| formula | space group | case | experiment | functional | calculated bandgap energy [eV] |
|---|---|---|---|---|---|
| triclinic B₁₀Ba₂O₁₇ | P1̄, no. 2 | - | - | r2SCAN0 | 8.77 |
| ulexite (NaCaB₅O₆(OH)₆·5H₂O) | - | - | - | r2SCANh | 6.76 |
| hübnerite (MnO₄W) | - | r2SCAN+U relaxed structure | - | G₀W₀@HSE06 | 3.98 |
| cubic Li₂S | - | - | - | B3LYP | 4.94 |
| LiSrBO3 | P21/c | - | LiSrBO3 (P21/c): optical gap = 5.81 eV (powder, Gd-doped phosphor study, sol-gel, diffuse reflectance) | revPBE | 4.42 |
| monoclinic Cu₂S₃Sn | - | - | - | PBE0 | 1.42 |
| m-O₂Zr | - | - | band gap = 5.5 eV | RPBE | 3.73 |
| orthorhombic N₅Ta₃ | - | r2SCAN-optimized structure | - | B3LYP | 2.64 |
| orthorhombic GdO₃Sc | Pnma, no. 62 | - | - | rVV10 | 3.17 |
| Aurivillius-phase Bi₂Nb₂O₉Sr | Cmc2₁, no. 36 | r2SCAN-optimized structure | band gap = 3.43 eV (powder, UV-visible absorption edge) | G₀W₀@HSE06 | 4.24 |
| cubic Mg₂Si | Fm3̄m, no. 225 | - | band gap = 0.77 eV (cubic) | HSEsol | 0.50 |
| orthorhombic K₃S₄Sb | - | - | - | r2SCANh | 3.40 |
| monoclinic As₂Zn | - | - | band gap = 1.05 eV (a direct gap, at an unstated temperature, from exciton absorption spectra) | r2SCAN+rVV10 | 0.50 |
| bixbyite In₂O₃ | - | - | band gap = 2.8 eV (indirect) | HSE06 | 2.63 |
| alpha-BeCl₂ | Ibam, no. 72 | - | - | r2SCANh | 7.93 |
| YbB6 | Pm-3m | - | band gap = 0.32 eV (cubic hexaboride (CsCl-type arrangement), single crystal, 30 K, ARPES with K-dosing and non-parabolic dispersion fits) | r2SCAN0 | 0.52 |
| orthorhombic CuK₂NbS₄ | Fddd, no. 70 | - | - | revTPSS | 2.08 |
| La2MgTiO6 | P21/c | on the r2SCAN structure | - | HSE06 | 4.94 |
| full-Heusler GeRu₂V | - | - | - | HSE06 | 0.00 |
| rhombohedral CsGeCl3 | R3m | - | - | HSE06 | 3.11 |
| skutterudite As₃Co | - | - | band gap = 0.18 eV (skutterudite, polycrystal, hot-pressed, thermal gap from resistivity) | BEEF-vdW | 0.00 |
| EuO | Fm-3m | - | optical gap = 1.12 eV (rock salt, 4f-5d absorption edge) | optB88-vdW | 0.00 |
| trigonal Br₉Cs₃Sb₂ | P3̄m1, no. 164 | geometry optimized at the r²SCAN+rVV10 level | optical gap = 2.66 eV (powder, exciton absorption peak) | G₀W₀@HSE06 | 3.36 |
| (NH4)6Sb4(SO4)3F12 | P3 | - | - | r2SCAN | 4.57 |